Simulation summary

At the PET-OMAD-S (machine-learned potential) level, C3 Hf2 Ti1 (Immm) shows a volume of 12 Å³ per atom.
As measured, MgO (Fm-3m) has a volume of 9.35 Å³/atom (300 K, diffraction). According to rev-vdW-DF2, B1 MgO has a volume of 10 Å³ per atom.
According to PBEsol, Nb1 W3 (Fm-3m) has a volume of 16 Å³ per atom.
In the lab, Mg2Si (Fm-3m) shows a volume of 21.34 Å³/atom (diffraction). At the r2SCAN level, Mg2Si (Fm-3m) shows a volume of 21 Å³ per atom.